Simulation summary

monoclinic Cd6SSe2Te3 (space group No. 8), -0.75% biaxial strain in the (001) plane
functional: PBE
computed Eg^dir: 0.258 eV

C40 NbSi2, -3.6% biaxial strain in the (0001) plane
functional: LDA
N(E) within ~0.2 eV of EF: 0.439 states/eV per atom

Zn2SeTe (space group P-4m2)
functional: PBE
computed electronic band gap: 0.86 eV
expt.: ZnSe0.5Te0.5 (alloy, F-43m): band gap = 2.12 eV

rhombohedral MnCdTe2 (space group No. 160), -2.25% uniaxial strain along [11-20]
functional: PBE
remark: not the ground state
net spin moment: 1.25 μB/atom

rhombohedral VSr4O6 (space group No. 167)
functional: r2SCAN
net spin moment: 0.00 μB/atom

trigonal Al2AsP (space group No. 156), -1.5% biaxial strain in the (10-10) plane
functional: GFN1-xTB (tight binding)
remark: without LO-TO splitting
highest-frequency Γ mode without LO–TO splitting: 406 1/cm

MgO, atomically thin sheet
functional: HSEsol
computed electronic band gap: 4.36 eV

tetragonal LiKTe (space group No. 129)
functional: WC
computed Eg^dir: 2.482 eV

rhombohedral Zn5S4Se (space group No. 160), +1% uniaxial strain along [0001]
functional: PET-OMat-S (machine-learned potential)
volume per atom: 21.0 Å^3/atom

orthorhombic GaLaO3 (space group No. 74), +1.5% biaxial strain in the (010) plane
functional: PBEsol
volume per atom: 11.9 Å^3/atom
expt.: unstrained GaLaO3 (Pnma): volume = 11.78 Å³/atom (diffraction)

cubic BaPbO3 (space group Pm-3m)
functional: PBEsol
longitudinal wave velocity of the polycrystalline aggregate: 4.928 km/s
polycrystalline shear wave velocity: 2.820 km/s
elastic Debye temperature θD: 372.3 K
expt.: BaPbO3 (phase not stated): Debye temperature = 166 K (oxygen-deficient, n-type)

trigonal Hf3Cr3C4 (space group No. 164), at 5 GPa
functional: PBEsol
N(E) within ~0.2 eV of EF: 0.520 states/eV per atom
spin polarisation near the Fermi level: -20.16 %

alpha-TeO2 (space group P41212), -2.4% uniaxial strain along [110]
functional: PBE
directional harmonic mean hole mass ⟨1/mh*⟩⁻¹: 1.887 m_0

tetragonal NbI4 (space group No. 124)
functional: PBE
maximum zone-centre vibrational frequency of the computational cell: 193.7 1/cm

tetragonal Pb3SSe2 (space group No. 139)
functional: HSE06@PBE
computed Eg^dir: 0.538 eV

monoclinic Si2COS (space group No. 9), -2.4% uniaxial strain along [010]
functional: WC
computed electronic band gap: 2.52 eV